Sr3Si9B36C in R3m, no. 160; r2SCAN, of the electrons alone, at long wavelengths; Δn: 0.065; optical refractive index: 2.953
CsBe2(BO3)F2 in R32; r2SCANh, of the electrons alone, at long wavelengths; Δn: 0.057; optical refractive index: 1.485; vs expt.: size of the birefringence 0.0614 (single crystal, at 546 nm)
FeIn3Ti2O10 in P21, no. 4; HSE06, on the structure from r2SCAN+U, of the electrons alone, at long wavelengths; Δn: 0.142; optical refractive index: 2.244
beta-manganese pyrovanadate; HSE06, on the structure from r2SCAN+U, of the electrons alone, at long wavelengths; Δn: 0.062; optical refractive index: 2.228
wurtsalt ZnZrN2 in P3m1; r2SCAN, of the electrons alone, at long wavelengths; Δn: 0.289; optical refractive index: 2.819
Ti2GeO6 in P42/mnm, no. 136; r2SCAN, of the electrons alone, at long wavelengths; Δn: 0.195; optical refractive index: 2.442
Ba3MgTa2O9 in P-3m1; r2SCAN, of the electrons alone, at long wavelengths; Δn: 0.023; optical refractive index: 2.064
Ba3La4O9 in R3, no. 146; r2SCAN, of the electrons alone, at long wavelengths; Δn: 0.013; optical refractive index: 1.991
In2TiO5 in Pnma; r2SCANh, of the electrons alone, at long wavelengths; Δn: 0.120; optical refractive index: 2.159
Ni3Mo2O8(TeO3) in C2/m; HSE06, on the structure from r2SCAN+U, of the electrons alone, at long wavelengths; Δn: 0.114; optical refractive index: 2.087
BaZnV2O7 in P21/c; r2SCAN+U, of the electrons alone, at long wavelengths; Δn: 0.139; optical refractive index: 1.929
B4 magnesium sulfide; r2SCAN, of the electrons alone, at long wavelengths; Δn: 0.023; optical refractive index: 1.939; vs expt.: MgS (Fm-3m): refractive index 2.271 (at 589 nm, 298 K)
rhombohedral bismuth ferrite in R3c, no. 161; HSE06, on the structure from r2SCAN+U, of the electrons alone, at long wavelengths; Δn: 0.126; optical refractive index: 2.518; vs expt.: size of the birefringence 0.34 (at 550 nm, optically negative, 297 K, retardation measured on an oblique cut); BiFeO3 (R3c): refractive index 2.6 (film, at 635 nm, transmission)
LuMoO4 in P-1, no. 2; r2SCAN, of the electrons alone, at long wavelengths; Δn: 0.462; optical refractive index: 2.358
Cu2ZnSiSe2S2 in C2, no. 5; r2SCAN, of the electrons alone, at long wavelengths; Δn: 0.095; optical refractive index: 2.735
stannite Cu2CdSiTe4 in I-42m, no. 121; r2SCANh, of the electrons alone, at long wavelengths; Δn: 0.072; optical refractive index: 3.054
SrIn2P2 in P63/mmc, no. 194; r2SCANh, of the electrons alone, at long wavelengths; Δn: 0.089; optical refractive index: 3.070
ordered Mg0.875Cd0.0625Zn0.0625O in P4/mmm, no. 123; r2SCANh, of the electrons alone, at long wavelengths; Δn: 0.013; optical refractive index: 1.770
Hg2GeSe4 in I-4, no. 82; r2SCANh, of the electrons alone, at long wavelengths; Δn: 0.090; optical refractive index: 2.885
Zn3Ta2O8 in C2/c, no. 15; HSE06, of the electrons alone, at long wavelengths; Δn: 0.063; optical refractive index: 1.958
strontium indium sulfide in Fddd, no. 70; r2SCANh, of the electrons alone, at long wavelengths; Δn: 0.245; optical refractive index: 2.207
ScGaO3 in Pna21; r2SCAN, of the electrons alone, at long wavelengths; Δn: 0.050; optical refractive index: 2.000
Sr6ScAl(BO3)6 in R-3, no. 148; r2SCAN0, of the electrons alone, at long wavelengths; Δn: 0.016; optical refractive index: 1.696
YSc3O6 in P21/m, no. 11; r2SCANh, of the electrons alone, at long wavelengths; Δn: 0.077; optical refractive index: 2.069